Crystal & Space group & Case & Theory & Mean atomic volume [Å³ per atom] & measured \\
\hline
Pt2Co5NiGe4 & No. 42 & - & DFT-PBEsol & 13 & - \\
V3MoCu4Al4 & I4mm & - & r2SCAN+SOC & 13 & - \\
SrFeCoSi2 & No. 119 & biaxially strained by +1.5% in the (001) plane & DFT-PBEsol & 16 & - \\
AuAg2In & No. 123 & - & DFT-PBEsol & 18 & - \\
NaSrAlF6 & P312 & - & DFT-r2SCAN & 14 & NaSrAlF6 (Pna21): volume = 12.72 Å³/atom (diffraction) \\
alpha-LiMgP & - & - & DFT (LDA) & 17 & - \\
ordered CdS0.25Te0.75 & No. 38 & - & Stillinger-Weber (force field) & 32 & - \\
Ir2Rh2Cu & No. 8 & - & HISS & 13 & - \\
HgGe2Sn2Te5 & No. 44 & - & PET-OMAD-S (machine-learned potential) & 28 & - \\
LuTe & P4/nmm & - & DFT-HSE06 & 27 & LuTe (Fm-3m): volume = 26.48 Å³/atom (diffraction) \\
4Hb-TaS2 & No. 194 & - & DFT (LDA) & 18 & TaS2 (Fmm2): volume = 35.06 Å³/atom (diffraction) \\
A15 Mo3Sn & Pm-3n & -0.8% biaxial strain in the (110) plane & DFT-HSE06 & 16 & - \\